Calculated properties

When an ultrathin sheet of Sc2BiSbTe6 (space group Cm) (1L) is calculated with rev-vdW-DF2, the calculated minimum direct band gap is 1.051 eV.
We ran HISS on a RbCuO2(100) slab (space group Cmcm) (12.1 Å thick) and found that its calculated minimum direct band gap is 3.587 eV.
We ran HSE06 on a (001)-oriented surface of Mg2C3 (magnesium sesquicarbide) (space group Pnnm) (5.6 Å thick) and found that its calculated minimum direct band gap is 1.434 eV.
When an ultrathin sheet of Mg2Ga2S5 (space group P-3m1) (layer count 2) is calculated with rVV10, the calculated minimum direct band gap is 1.096 eV.
When the (11-20) surface of InBiSe2 (space group R3m) (6.3 Å film) is calculated with HSEsol, the calculated minimum direct band gap is 1.206 eV.
When a sheet of Pt2S3Se (space group P21/m) (1 layer) is calculated with HSE06+D3, the calculated minimum direct band gap is 2.457 eV.
We ran HSE06 on a RbHg2InTe4(010) slab (space group I222) (8.8 Å thick) and found that its calculated minimum direct band gap is 2.731 eV.
We ran vdW-DF-C09 on an In3NP2(110) slab (space group Cmc2_1) (11.5 Å thick) and found that its calculated minimum direct band gap is 0.772 eV.
When Ra2TeF2 (space group I4/mmm) is calculated with HSE06, the calculated minimum direct band gap is 3.302 eV.
When the (100) surface of K2CdGeSe4 (space group I-42m) (4.0 Å film) is calculated with r2SCAN, the calculated minimum direct band gap is 2.629 eV.
When the (010) surface of Ca2CdSb2 (space group Pnma) (4.6 Å film) is calculated with r2SCAN, the calculated minimum direct band gap is 1.035 eV.
When a Mg2HgZnTe4(11-20) slab (space group P3m1) (6.7 Å thick) is calculated with r2SCAN, the calculated minimum direct band gap is 2.221 eV.
We ran PBEsol+D3(BJ) on a CaZnSbH(11-20) slab (space group R3m) (8.6 Å thick) and found that its calculated minimum direct band gap is 1.165 eV.
When an In2SnS(110) slab (space group I-42d) (4.4 Å thick) is calculated with HSE06, the calculated minimum direct band gap is 1.886 eV.
When a (0001)-oriented surface of Cr3C2 (chrome carbide) (space group R-3c) (6.8 Å thick) is calculated with HSE06, the calculated minimum direct band gap is 0.497 eV.
We ran LDA on Mg2GeSiO6 (space group P21/c) and found that its calculated minimum direct band gap is 4.466 eV.
We ran HSE12 on a Cd2HgSeTe2(010) slab (space group Cmc2_1) (11.7 Å thick) and found that its calculated minimum direct band gap is 1.939 eV.
When the (010) surface of LaTaN2O (space group Pmc21) (11.3 Å film) is calculated with PBEsol, the calculated minimum direct band gap is 1.592 eV. In experiments on bulk LaTaN2O (alloy, Imma), the band gap is 2.0 eV (optical measurement).
When a film, in (110) orientation, of La2Ti2O7 (lanthanum dititanate) (~12 Å thick, indexed on the ordered crystal's axes) is calculated with r2SCAN, the calculated minimum direct band gap is 4.492 eV.
We ran r²SCAN+D3(BJ) on a (100)-oriented surface of GeO2 (germanium dioxide) (space group Pna2_1) (5.2 Å thick) and found that its calculated minimum direct band gap is 4.243 eV. As measured, bulk GeO2 (rutile, P42/mnm) has a band gap of 4.68 eV (10 K, optical absorption).
When the (010) surface of In4AlP2Sb3 (space group Cm) (8.7 Å film) is calculated with HSE06, the calculated minimum direct band gap is 1.566 eV.
We ran HSE06 on the (11-20) surface of Cs3K2AuAs2 (space group R-3m) (8.9 Å film) and found that its calculated minimum direct band gap is 0.535 eV.
When an ultrathin sheet of Hf2ZrS4Se2 (space group Cm) (layer count 2) is calculated with PBEsol, the calculated minimum direct band gap is 0.819 eV.
We ran HSE06+D3 on an ultrathin sheet of SiBiTe3 (space group R-3) (layer count 2) and found that its calculated minimum direct band gap is 1.814 eV and its hole effective mass (harmonic mean over directions) is 0.623 mₑ. In the lab, bulk SiBiTe3 (R-3) shows a band gap of 0.25 eV (infrared absorption edge).
We ran HSE06 on a (010)-oriented surface of Sc2Te3 (scandium(III) telluride) (space group C2/m) (18.2 Å thick) and found that its calculated minimum direct band gap is 0.999 eV.
We ran mBEEF on a BaMgS2(001) slab (space group Pmmn) (9.4 Å thick) and found that its calculated minimum direct band gap is 2.992 eV.
We ran TASK on a (101)-oriented surface of AcOBr (actinium oxybromide) (space group P4/nmm) (11.1 Å thick) (remark: doubtful: the result may have an error that comes from the set-up or the analysis) and found that its calculated minimum direct band gap is 4.249 eV.
When a Ga3NAsSb(010) slab (space group Cm) (3.8 Å thick) is calculated with HSE06, the calculated minimum direct band gap is 2.519 eV.
When a monoclinic hafnium oxide(100) slab (15.1 Å thick) is calculated with LDA, the calculated minimum direct band gap is 3.616 eV. As measured, bulk HfO2 (monoclinic, P21/c) has a smallest direct gap of 5.61 eV (powder, 300 K, diffuse reflectance).
We ran WC on a film, in (11-20) orientation, of SrHgO2 (ca. 12 Å thick) and found that its calculated minimum direct band gap is 2.350 eV.
We ran r2SCAN on a sheet of Mo2SSe2Te (space group C2/m) (1 layer) and found that its calculated minimum direct band gap is 1.632 eV.
When a Rb2NaLaF6(100) slab (space group I4/m) (9.5 Å thick) is calculated with HSE06, the calculated minimum direct band gap is 6.436 eV.